Computed values

## BaFeSi4O10 [P4/ncc]
AM05 results
spin moment of Fe: 3.31 μB

## SrFe$_{2}$As$_{2}$ [I4/mmm]
r2SCANh results
spin moment of Fe: 3.14 μB
experiment: ordered moment 0.94 μB (for Fe)

## LiFePO4 [Pnma]
vdW-DF-cx results
spin moment of Fe: 3.29 μB
experiment: ordered moment 4.09 μB (olivine, orthorhombic, for Fe, quoted from earlier work)

## Pb4FeSb6S14 [P21/c]
revPBE results
remark: it relaxed far from the starting structure
spin moment of Fe: 3.28 μB

## filled skutterudite CaFe$_{4}$Sb$_{12}$
MS2 results
spin moment of Fe: 0.85 μB

## cadmium ferrite (CdFe$_{2}$O$_{4}$)
r2SCAN+D3 results
spin moment of Fe: 3.90 μB

## inverse Heusler Fe$_{2}$CoGa
rev-vdW-DF2 results
spin moment of Fe: 2.56 μB
spin moment of Co: 1.07 μB

## Fe$_{2}$(SeO$_{3}$)$_{3}$ [P6$_{3}$/m]
B3LYP results
spin moment of Fe: 3.93 μB